First-principles data

We ran r2SCAN on μ-Ta7Co6 and found that its volume per atom is 14.1 Å3/atom. When MnGaO3 [P63/mmc, #194] is calculated with r2SCAN, the near-Fermi-level density of states (DOS, window half-width ≈ 0.2 eV) is 0.236 states/eV per atom, the spin polarization near EF is 100 % and the maximum atom-resolved spin moment is 3.911 μB. We ran r2SCAN+D3(BJ) on monoclinic PdSe2 and found that its formation energy from the elements is -0.33 eV/atom. We ran BEEF-vdW on TaMoTe4 [Amm2, #38] and found that its formation energy from the elements is -0.25 eV/atom. We ran PBEsol on Rb2CaMgAs2 [P-4m2, #115] (remark: doubtful) and found that its low-frequency dielectric constant is 12.2. In experiments on GaS (P63/mmc), the volume is 21.57 Å³/atom (diffraction). We ran rev-vdW-DF2 on beta-GaS [P63/mmc, #194] and found that its volume per atom is 21.7 Å3/atom. When Bi2InGaC2O2 [P3m1, #156] (fixed Y2InGaC2O2 cell) is calculated with HSE06, the theoretical band gap is 1.43 eV. We ran LDA on W4S2Te3Se3 [Pm, #6] and found that its hole effective mass (harmonic mean over directions) is 0.902 m_e.